First-principles data

When RaLiAs (P6₃/mmc) is calculated with r2SCAN+rVV10, the E_form is -1.1 eV atom⁻¹.
When PtSeI (P-1) is calculated with HSE06, the calculated smallest direct gap is 0.84 eV.
We ran r2SCAN+U on Mn₆Rb₅F₁₇ (Immm) and found that its largest atomic magnetic moment is 4.27 Bohr magnetons, its volume magnetization μ0M is 0.00 T and its energy by which FM order is favored over the best competing order is -26 meV per magnetic atom.
We ran r2SCAN+rVV10 on Eu3Be4Si2As2 (P-3m1) and found that its shear modulus is 55.1 GPa and its elastic modulus (E) is 131 GPa.
We ran r2SCAN+U on CeRb₂Br₅ (Pnma) and found that its shear modulus is 9 GPa and its elastic modulus (E) is 22 GPa.
We ran HSE06 on BeSm₂SrO₅ (Pna2₁) and found that its volume per atom is 12 Å^3/atom.
When ZrCl (P-3m1) is calculated with HSE06, the calculated band gap is 0.0 eV.
We ran Slack's formula on r2SCAN+rVV10's elastic constants on Tl2O (R-3m) and found that its lattice thermal conductivity estimated with the Slack equation at 300 K is 1.0 W/mK.
We ran PBE on CrAg₃ClO₄ (P4/nmm) and found that its volume per atom is 17 Å^3/atom. As measured, it has a volume of 16.10 Å³/atom (293 K, diffraction).
We ran r²SCAN on MnMo₂B₂ (P4/mbm) and found that its E_form is -0.5 eV atom⁻¹.
When Lu₃SeSF₅ (R3m) is calculated with G0W0 with the Wannier-Mott model (from r2SCAN), the lowest direct excitonic transition energy from G₀W₀ and the Bethe–Salpeter equation is 4.15 eV.
When MnSmO₃ (P6₃cm) is calculated with r2SCAN+U (remark: 4f levels left out), the calculated smallest direct gap is 1.25 eV.
We ran r²SCAN on RaTiO3 (P63/mmc) and found that its calculated density is 6.91 g cm⁻³ and its cohesive energy per atom is 6.13 eV atom⁻¹.
When Gd2O3 (Pnma) is calculated with PBE, the volume per atom is 14 Å^3/atom. Measurements on Gd2O3 (Ia-3) find a volume of 15.70 Å³/atom (diffraction).
When VCoO₄ (C2) is calculated with r2SCAN+U, the calculated band gap is 1.5 eV.
When Th3Pt3As4 (P3m1) is calculated with HSE06, the calculated band gap is 0.0 eV.